DFT results

Compound  Space group  Case  Theory  Remark  Result  measured
TaWN2  Cm  +1.6% (001) biaxial strain, out-of-plane dimension fixed  r²SCAN  -  calculated band-gap energy 0.00 eV  -
Fe3CoNi8  P2/m  uniaxial strain ∥ [001]: +2.25%  GGA-PBE  -  total magnetic moment per atom 1.27 μB per atom  -
SnB2CrO6  P-1  -  PBE+U  -  V/N 10.5 Å³/atom  -
antifluorite Mg2Ge  Fm-3m  -  PET-OMAD-S (machine-learned potential)  -  VRH shear modulus G 35.30 GPa; VRH Young's modulus 85.25 GPa; elastic modulus C11 95.55 GPa; elastic modulus C12 25.04 GPa; elastic modulus C44 35.34 GPa; Voigt-Reuss-Hill Poisson ratio ν_VRH 0.207  shear modulus 46.9 GPa (single crystal, isotropic average of measured single-crystal elastic constants), C11 117.9 GPa, C12 23 GPa, C44 46.5 GPa
Cu2PbO2  C2/c  -  PBE0  -  calculated band-gap energy 2.40 eV  band gap 1.7 eV (powder, optical measurement)
ordered Ta0.25Nb0.75P  Cc  ordered Cc structure with 38% unlike-atom pairs  HSEsol  doubtful: it includes the strain energy of another functional's geometry  energy relative to the C2 ordering -0.073 meV/atom  -
Cu4FeF7  F-43m  -  PBE+U  -  total magnetic moment per atom 0.00 μB per atom  -
NiMgTi2O6  R3  -  GGA-PBEsol  -  ρ 4.563 g/cm³; mean nearest-neighbour (NN) spacing 1.900 Å; a 5.019 Å; lattice constant c 13.75 Å; mean Mg-site bond distance (CN = 6) 2.085 Å  -